DFT results

Ti2SnO5 (space group C2/c) by r2SCAN+rVV10 => volume 12.6 Å³/atom
PdAg₂ (space group P3̄m1, #164) by r2SCAN meta-GGA => volume 16.4 Å³/atom
TaAs (space group P63/mmc) by r2SCAN meta-GGA => volume 17.3 Å³/atom
bixbyite Ti₂O₃ by r2SCANh => volume 10.9 Å³/atom; vs experiment: Ti2O3 (R-3c): volume = 10.53 Å³/atom (diffraction)
LaRhB (space group P21/c) by r2SCAN meta-GGA => volume 19.0 Å³/atom
MnHf₂TaN₅ (space group C2/m, #12) by r2SCAN meta-GGA => volume 12.6 Å³/atom
RbK₃Na₂Al₂H₁₂ (space group Pn3̄m, #224) by r2SCAN meta-GGA => volume 13.3 Å³/atom
Mg₂Cr₅C₃ (space group R3̄m, #166) by r2SCAN meta-GGA => volume 12.6 Å³/atom
Fe₃Sc₅O₁₂ (space group P31m, #157) by r2SCAN meta-GGA => volume 11.3 Å³/atom
CrVO₃ (space group P1, #1) by r2SCAN+U => volume 9.9 Å³/atom
SrLa₃SbSe₄ (space group P4/nmm, #129) by r2SCAN meta-GGA => volume 29.4 Å³/atom
Ba₃Mn₄Zn₄As₄Te₅ (space group P4̄m2, #115) by r2SCAN meta-GGA => volume 26.9 Å³/atom
HfNbSi2 (space group Pmmn) by r2SCAN meta-GGA => volume 16.1 Å³/atom
RuIr₁₁ (space group P3̄m1, #164) by r2SCAN meta-GGA => volume 14.1 Å³/atom
Fe2AlSb (space group P-6m2) by r2SCAN+rVV10 => volume 16.5 Å³/atom
BaSrZr₂O₆ (space group Cmmm, #65) by HSE06 hybrid DFT => volume 14.3 Å³/atom
CoGaAl2 (space group Cm) by r2SCAN meta-GGA => volume 14.3 Å³/atom
GeSiN₂S (space group C2, #5) by r2SCAN+rVV10 => volume 14.5 Å³/atom
ScSn₂Bi₃ (space group P3m1, #156) by r2SCAN+rVV10 => volume 32.5 Å³/atom
K₄FeTe₃ (space group P1, #1) by r2SCAN meta-GGA => volume 37.6 Å³/atom
MgTa₂O₆ (space group C2/m, #12), non-spin-polarized by r2SCAN meta-GGA => volume 13.9 Å³/atom; vs experiment: MgTa2O6 (P42/mnm): volume = 11.38 Å³/atom (diffraction)
SrMnZr₂O₆ (space group R3, #146) by r2SCAN+U => volume 13.2 Å³/atom
Ba₂Y₂S₅ (space group Pbam, #55) by r2SCAN meta-GGA => volume 28.1 Å³/atom
Ir₂WTe₆ (space group P1̄, #2) by r2SCAN+rVV10 => volume 26.3 Å³/atom
BaNi₂C₂ (space group Cmmm, #65) by r2SCAN meta-GGA => volume 17.1 Å³/atom
NaCu₂VO₄ (space group I4̄2m, #121) by r2SCAN+U+rVV10 => volume 12.1 Å³/atom
Ta₂N (space group Pnnm, #58), non-spin-polarized by r2SCAN meta-GGA => volume 13.2 Å³/atom
NaCaBi (space group P4/nmm, #129) by r2SCAN meta-GGA => volume 30.8 Å³/atom
Cu₂Hg₂SiSe₅ (space group P4̄, #81) by r2SCAN+rVV10 => volume 23.4 Å³/atom
Y₂Te₂S (space group Immm, #71) by r2SCAN+rVV10 => volume 30.9 Å³/atom
Li₆O₂(O₂) (space group C2/m, #12) by r2SCAN meta-GGA => volume 8.3 Å³/atom
Zr₂Zn₂In (space group P4/mbm, #127), non-spin-polarized by r2SCAN meta-GGA => volume 19.1 Å³/atom